DFT results

Formula & Symmetry & System & Theory & Remark & Computed energy gap [eV] & observed \\
\hline
LaCuO3 & R-3c & +1% uniaxial strain along [11-20] & PBEsol+DMFT & - & 0.0 & - \\
Pd3Ni2Co4 & #71 & with the lattice vectors of Ir4Ni2Pd3 & r²SCAN & - & 0.0 & - \\
Gd6GeTe3Se2 & #12 & - & HSE06 & not the ground state & 0.0 & - \\
ZnF2 & I4/mmm & on the lattice of FeF2 & HISS & - & 6.8 & unstrained ZnF2 (P42/mnm): band gap 7.0 eV \\
Nb3Mo13 & Amm2 & - & HISS & - & 0.0 & - \\
RhVTi & #13 & under biaxial strain of +3% in the (001) plane & HSE06 & - & 0.0 & - \\
SnCuNi2 & #38 & - & SOGGA & - & 0.0 & - \\
KScTe2 & P63/mmc & - & r²SCAN & - & 1.2 & - \\
CdS & #156 & - & GW (G0W0@PBE) & - & 1.9 & CdS (P63mc): band gap 2.42 eV \\
ordered Sc0.8Ga0.2N & #119 & with the lattice vectors of In4GaN5 & HSE12 & - & 3.7 & - \\
BiSnSrBaO6 & #216 & - & HSE06 & - & 0.0 & - \\
COTe & #160 & at 2 GPa & HISS & - & 3.5 & - \\
Sn2PdSr & #62 & - & r²SCAN & - & 0.0 & - \\
PtPdTi6 & #200 & - & LDA & - & 0.0 & - \\
PbCa2O3 & #164 & - & r²SCAN & - & 2.4 & - \\
Pd6AuCu & P4/mmm & -2.4% uniaxial strain along [001] & PBEsol & - & 0.0 & - \\
Ta2LiNaO6 & #146 & ordered R3 structure with 46% unlike-atom pairs & HSE06 & - & 6.3 & - \\
MnY2S4 & #36 & ferromagnetic (001) sheets with alternating magnetization & HSE06 & - & 1.7 & - \\
TaW2Ag & Fm-3m & - & HSE06 & - & 0.0 & - \\
TiMnAg6 & P4/mmm & - & r²SCAN & - & 0.0 & - \\
Zn3Mg3S5Se & #1 & - & HSE06 & - & 3.7 & - \\
Nb4HfSe7Te3 & #156 & - & HSE06 & - & 0.0 & - \\
UAg2F8 & #139 & - & HSEsol & - & 2.9 & - \\
SnGeP4Te8 & #12 & with the lattice vectors of SnGeAs4Te8 & HSE06 & doubtful: a control may not isolate what it is meant to, or may not be quite as described & 0.4 & - \\